DFT results

Compound; Symmetry; Case; Theory; Result; lab value
ordered BaZr₀.₅Ti₀.₅O₃; Pmm2; +0.5% biaxial strain in the (010) plane; MACE-MPA-0 (machine-learned potential); "total energy per atom referenced to zero strain 0.528 meV atom⁻¹; avg. in-plane stress (+ = tension) 1.153 GPa"; -
MgZn₂O₃; Imm2; at 20 GPa; mBJ; calculated Eg (direct) 3.479 eV; MgZn2O3 (alloy, P63mc): band gap = 3.99 eV (film, optical transmission)
Co₂NiSi₆; I4/mmm; -2% uniaxial strain along [110]; GFN1-xTB (tight binding); "total energy per atom referenced to zero strain 0.589 meV atom⁻¹; stress along the uniaxial loading direction (positive for tension) -1.096 GPa"; -
CsPbSnBr5; Fmmm; -; PBE; calculated Eg (direct) 2.698 eV; -
HfNbN2; P4/mmm; -; PBE; "elastic stiffness c33 598.0 GPa; elastic stiffness c44 101.2 GPa; ν_VRH 0.286; longitudinal acoustic velocity (polycrystalline average) 6.557 km/s; polycrystalline shear wave velocity 3.590 km/s; ΘD (elastic) 533.2 K"; -
BaTiV₂O₈; I4̄m2; at 3 GPa; LDA; cell volume per atom 12.7 Å³/atom; -
Fe2P-type Pd₂Si; -; at 2.5 GPa; PBEsol; relative change in volume ΔV/V0 -1.202 %; -
GeSSe; P3m1; on the lattice of SnSSe; PBE+D3(BJ); "elastic stiffness c11 1.90 GPa; elastic stiffness c12 -39.23 GPa; elastic stiffness c13 -19.40 GPa; elastic stiffness c33 -13.01 GPa; elastic stiffness c44 2.15 GPa"; -
Ga₃N₂As; P3m1; -; r2SCAN; average DOS within approximately ±0.2 eV of the Fermi level 0.109 states/eV per atom; -
ordered Ba₀.₅Ca₀.₅HfO₃; Fm3̄m; -; PBE0; calculated VBM–CBM gap 6.05 eV; -
LiFe2BiO4; P4/nmm; -; PBE+U; "cell length a 7.015 angstrom; unit-cell parameter c 4.551 angstrom"; -
ThGa2; I41/amd; -0.8% biaxial strain in the (001) plane; MACE-MPA-0 (machine-learned potential); "total energy per atom referenced to zero strain 1.827 meV atom⁻¹; avg. in-plane stress (+ = tension) -1.659 GPa"; -